vdW-DF2 run on Al2InZr (space group P4/mmm, #123) finished: elastic stiffness constant C33 = 121.1 GPa, elastic stiffness constant C44 = 31.74 GPa, VRH Poisson's ratio = 0.333, longitudinal sound velocity vl (polycrystalline) = 4.522 km s⁻¹, polycrystalline transverse sound velocity = 2.264 km s⁻¹, elastic Debye temperature θD = 277.0 K
MACE-MPA-0 (machine-learned potential) run on cupric molybdate-III finished: atomic volume = 11.7 Å³/atom; vs lab value: volume = 11.13 Å³/atom (diffraction)
LDA run on NbMnSr2O6 (space group Fm-3m, #225), started as Fm-3m finished: magnetic moment per atom = 0.31 μB/atom
PET-OMat-S (machine-learned potential) run on WV4Ti (space group F-43m, #216) finished: bulk modulus B0 = 180 GPa
HSE06+D3(BJ) run on MoVS3Se (space group P3m1, #156) finished: computed Eg = 0.00 eV
WC+SOC run on Pd2Cu2Sn (space group C2/m) finished: N(E) within ~0.2 eV of EF = 0.399 states/eV per atom
MS-B86bl run on Rh2Pd3PtFe2 (space group Pmmm, #47) finished: N(E) within ~0.2 eV of EF = 0.779 states/eV per atom, degree of spin polarisation around EF = 12.99 %, largest atomic spin magnetic moment = 3.374 μB
LDA run on AlScY2O6 (space group R-3, #148), -1.6% uniaxial strain along [0001] finished: atomic volume = 10.7 Å³/atom
r2SCAN run on SnY2Te4 (space group P-1, #2), P-1 order finished: atomic volume = 35.1 Å³/atom
PET-OMat-S (machine-learned potential) run on CoFeEu6C8 (space group P-1, #2) finished: ΔHf = -0.14 eV per atom
r2SCAN run on KLaZrSnO6 (space group I-4), +2% biaxial strain in the (110) plane finished: a = 5.742 Å, c = 8.467 Å, ρ_calc = 5.759 g cm⁻³, mean nearest-neighbour (NN) spacing = 2.191 Å, d_min(K–first shell) = 2.788 Å, maximum first-shell K–neighbour separation r_max = 3.578 Å
GLLB-SC run on BaGe3Te4 (space group Pm, #6), +0.75% biaxial strain in the (100) plane finished: computed direct band gap = 1.094 eV